Calculated properties

Formula & Symmetry & Functional & Computed band gap [eV] & lab value \\
\hline
magnesite (MgCO3) & - & r2SCAN meta-GGA & 5.82 & - \\
ThNF & P-3m1 & HSE06 hybrid DFT & 3.34 & ThNF (R-3m): band gap 3.0 eV (approximate experimental value) \\
Zn4PtO5 & P4_2/mmc & HSE06 hybrid DFT & 0.43 & - \\
Rb3Al4SbBr12 & I23 & HSE06 hybrid DFT & 4.66 & - \\
YbCoIn5 & P4/mmm & r2SCAN meta-GGA & 0.00 & band gap 0 eV (a metal, no gap) \\
AgSb2S3Br & P21/m & r2SCAN meta-GGA & 1.01 & - \\
Ba3SiO & Pm-3m & r2SCAN meta-GGA & 0.00 & Ba3SiO (orthorhombic inverse perovskite, Pnma): band gap 0.62 eV (ceramic, 300 K, diffuse reflectance) \\
Ca6La6O3(BO3)8 & P-62m & HSE06 hybrid DFT & 6.83 & - \\